Compound & Space group & Case & lab value & Functional & Atomic volume [A^3/atom] \\
\hline
Ga$_5$NAs$_4$ & I$\bar{4}$ & - & - & DFT (PBEsol) & 20 \\
In2Te5 & I4/m & - & In2Te5 (C2/c): volume 35.19 Å³/atom (diffraction) & HSE12s & 36 \\
BaAu2Ni & R-3m & - & - & MACE-MPA-0 (machine-learned potential) & 25 \\
NiYB$_2$ & Amm2 & - & - & DFT (PBEsol) & 13 \\
chalcopyrite silver aluminum diselenide & - & - & volume 23.83 Å³/atom (diffraction) & PET-OMAD-S (machine-learned potential) & 24 \\
CsPdBr3 & C2/m & +1.5% biaxial strain in the (100) plane & - & PET-OMat-S (machine-learned potential) & 41 \\
W$_2$MoNb$_2$Al & C2/m & - & - & DFT (r2SCAN) & 16 \\
ordered In$_{1.5}$Al$_{1.5}$NAs$_2$ & P3m1 & - & - & rMS-RPBEl & 21 \\
Ga$_3$Ni$_2$Co & P4/mmm & at a pressure of 4 GPa & - & DFT (r2SCAN) & 12 \\
MgScIrPt & P4mm & - & - & TM & 16 \\
Sn5Ge4Si & I-4 & - & - & GFN1-xTB (tight binding) & 28 \\
ordered Cs$_{0.5}$Rb$_{1.5}$KTlTe$_2$ & Pm & - & - & r²SCAN+SOC & 47 \\